First-principles data

crystal  symmetry  case  theory  remark  result  observed
tetragonal BaTiO3  P4mm  -1.5% biaxial strain in the (100) plane  GGA-PBEsol  -  c 3.991 Å; crystallographic density D<sub>x</sub> 6.225 g/cm³; mean NN distance 2.085 Å; shortest bond length from Ti to its first coordination sphere 1.857 Å; lattice strain perpendicular to the (100) planes 1.035 %  unstrained BaTiO3 (P4mm): density = 5800 kg/m³ (literature input to plate model); unstrained BaTiO3 (ferroelectric tetragonal perovskite, P4mm): a = 3.992, c = 4.036 Å (300 K)
Sn3S5Se  P3m1  -  PBE+D3(BJ)  doubtful  c 17.51 Å  -
hexagonal ordered Pt<sub>2</sub>Ge<sub>1.5</sub>Si<sub>1.5</sub>  P-6m2  uniaxial strain ∥ [11-20]: +1%  GGA-PBE  -  c 12.35 Å; crystallographic density D<sub>x</sub> 10.36 g/cm³; mean NN distance 2.527 Å; shortest bond length from Pt to its first coordination sphere 2.477 Å; longest center-to-vertex distance in the Pt coordination polyhedron 2.788 Å; average strain perpendicular to the loading direction -0.421 %  -
rhombohedral CuHFCl  R3m  -  PBE+D3(BJ)  doubtful  c 16.27 Å  -